WC predicts that Si substituting for As in LiAsF6 (R-3) (1 in 4) has a net spin magnetisation per cell of 1 μB and a maximum local spin moment of 0.156 μB. LDA predicts that a neutral Sc vacancy (site 1 of 2) in Y2Sc2InN5 (R3m) (30-atom cell) (remark: doubtful: the moment doesn't fit the electron count, so bands are partly filled on this k-mesh) has a net spin magnetisation per cell of 2.113 μB and a maximum local spin moment of 0.319 μB. PBE predicts that Sn2Si3Ge5 (Cm) has a lattice parameter a of 13.64 angstrom, a unit-cell edge length b of 4.121 angstrom, a unit-cell parameter c of 10.12 angstrom, a D_calc of 4.585 g/cm^3, an average distance from each atom to its closest neighbor of 2.472 angstrom and an angle between the a and c axes of the conventional cell of 119.3 deg. HSE06@PBE predicts that the SnGeO4 (100) surface (Cmmm) (12.9 Å film) has an electron affinity χ of 7.0 eV. SevenNet-l3i5 (machine-learned potential) gives AuBe (P213) an enthalpy of formation of -0.1 eV per atom. PBEsol predicts that the (0001) surface of VAlO3 (R-3) (13.6 Å film) has a density of states within about 0.2 eV of the Fermi energy of 0.685 states/eV per atom, a spin polarization ratio near the Fermi energy of 99.67 % and a maximum local spin moment of 1.315 μB. r²SCAN+D3(BJ) predicts that an ultrathin sheet of Ga2TeSe (R3m) (4 layers) (remark: doubtful) has an electron affinity χ of 3.7 eV. PBEsol gives In3Ga2P3As2 (Imm2) a minimum optical phonon frequency ω_min at the Γ point (imaginary modes negative) of 41.81 cm-1. PBEsol gives ReSb4 (P-1) a density of states within about 0.4 eV of the Fermi energy of 0.395 states/eV per atom. HSE06@PBE gives PbFCl-type BaFI a calculated VBM–CBM gap of 4.8 eV. PBE predicts that the (001) surface of ε-Bi2O3 (Pccn) (8.4 Å film) has an electron affinity χ of 4.6 eV. SevenNet-l3i5 (machine-learned potential) gives Ruddlesden–Popper Cs2CdCl4 (I4/mmm) an elastic stiffness coefficient c44 of 1.10 GPa, a polycrystalline Poisson's ratio ν (Hill average) of 0.378, an isotropic aggregate VP of 2.509 km s⁻¹, a polycrystalline transverse sound velocity of 1.113 km s⁻¹ and a Debye temperature from elastic constants of 113.8 K. r2SCAN predicts that the (100) surface of SnBi (I-4m2) (9.3 Å film) has a work function of 4.2 eV. r2SCAN predicts that a neutral Mo vacancy in Mo2GaC MAX phase (P63/mmc) (32-atom cell) has an average displacement of first-nearest-neighbor atoms away from the defect site of -0.089 angstrom and a largest displacement magnitude among host-lattice atoms of 0.092 angstrom. r2SCAN predicts that substitutional As on the S site in NaLuS2 (R-3m) (1 in 14) has a lattice parameter a of 3.921 angstrom, a unit-cell parameter c of 19.69 angstrom, an average bond length at the dopant site (6 nearest neighbors) of 2.877 angstrom and a change in average atomic volume of 1.245 %. PET-MAD-S 1.6 (machine-learned potential) gives the AlGaN2 (11-20) surface (P3m1) (7.9 Å film) a surface energy of 2.2 J m-2. r2SCAN gives HfSnGeSiO8 (P-1) (remark: doubtful: it includes the strain energy of another functional's geometry) a mixing energy relative to Sn2GeSiO8 and Hf2GeSiO8 in the C2/m structure of 8.638 meV per atom. PBEsol predicts that TiAu3 (I4/mmm) (remark: doubtful: it includes the strain energy of another functional's geometry) has an enthalpy of formation of -0.3 eV per atom. PBE gives the ZrTi2C3 (10-10) surface (P-3m1) (8.2 Å film) an average distance from each atom to its closest neighbor of 2.084 angstrom, an extent of the slab's atomic coordinates along the surface normal of 6.946 angstrom and a shortest nearest-neighbor distance of 1.988 angstrom. PBE+D4 gives Li4BaSe2I2 (P4/mmm) a calculated max. energy gap near EF of 1.455 eV and a calculated HOMO-LUMO energy gap ΔEHL of 1.455 eV. PBE predicts that the (110) surface of GeCo (Pm-3m) (8.3 Å film) has a net magnetization of 0.3 μ_B/atom. PBEsol predicts that the VSnO4 (100) surface (Cmmm) (13.0 Å film) has a calculated VBM–CBM gap of 0.3 eV. r2SCAN gives Th (Fm-3m) (remark: doubtful) an isotropic shear modulus μ (Hill approximation) of 43.37 GPa, a Young's modulus (Voigt–Reuss–Hill average) of 103.1 GPa, an elastic stiffness coefficient c44 of 63.19 GPa, a polycrystalline Poisson's ratio ν (Hill average) of 0.189, an isotropic aggregate VP of 3.061 km s⁻¹ and a polycrystalline transverse sound velocity of 1.896 km s⁻¹. Experimentally, it has a shear modulus of 27.6 GPa, a Young's modulus of 71 GPa (298 K), a C44 of 47.8 GPa (single crystal, 298 K, adiabatic), a Poisson's ratio of 0.27 (polycrystal, 295 K), a longitudinal speed of sound of 2850 m/s (fcc) and a transverse speed of sound of 1.574 km/s (cubic, 0 K). PBE predicts that CdZnO2 (Pmc21) has an enthalpy of formation of -1.2 eV per atom. PBE gives the HfO2 (001) surface (Pbca) (15.3 Å film) a surface energy of 1.6 J m-2. PBEsol+U gives substitutional In on the W site in 2H-WSe2 (1 in 8) a calculated max. energy gap near EF of 0.369 eV and a calculated HOMO-LUMO energy gap ΔEHL of 0.000 eV. Experiment gives undoped WSe2 (layer-type, P63/mmc) a band gap of 1.2 eV. TPSS gives neutral antisite Ga on the Al sublattice in InGa2AlO6 (R3) (40-atom cell, from the pure elements) (remark: doubtful: it includes the strain energy of another functional's geometry) a formation enthalpy of 3.1 eV. PBE predicts that the (001) surface of Sc2TaNbO8 (Immm) (10.3 Å film) has an electron affinity χ of 4.9 eV. PET-MAD-S 1.6 (machine-learned potential) predicts that the WMoN2 (11-20) surface (P3m1) (8.8 Å film) has a surface energy of 1.4 J m-2. PBEsol predicts that Al4P3Sb (Amm2) has a cell volume per atom of 22 Å3/atom. r2SCAN gives the TiAu4 (110) surface (I4/m) (13.7 Å film) a surface energy of 1.3 J m-2. PBE gives Zn substituting for Ni in Ni (Fm-3m) (1 in 27) a lattice parameter a of 3.527 angstrom, an average bond length at the dopant site (12 nearest neighbors) of 2.507 angstrom and a change in average atomic volume of 0.679 %.